Calculated properties

the barium yttrium copper telluride BaYCuTe₃ (Cmcm) was studied in hybrid DFT (HSE06), where its theoretical band gap equals 1.18 eV.
chalcopyrite CuAlTe₂ was studied in QSGW, where its theoretical band gap equals 2.75 eV. Measurements on it find a band gap of 2.06 eV.
the cobalt aluminum oxide CoAl₃₁O₄₈ (R3) was studied in hybrid DFT (HSE06), where its theoretical band gap equals 5.18 eV.
Ni24Cu12C (R-3) (no spin) was studied in DFT (r2SCAN), where its theoretical band gap equals 0.00 eV.
Within GW (G0W0 from r2SCAN), LiGa(CO₃)₂ (R3̄) (start: r²SCAN) is found to have a theoretical band gap of 7.34 eV.
Within DFT (r2SCAN), Heusler Pd₂TiAl is found to have a theoretical band gap of 0.00 eV.
YSb3Se6 (P21/m) was studied in hybrid DFT (HSE06), where its theoretical band gap equals 1.12 eV.
the magnesium zinc selenide MgZn₄Se₅ (P3m1) was studied in hybrid DFT (HSE06), where its theoretical band gap equals 2.45 eV.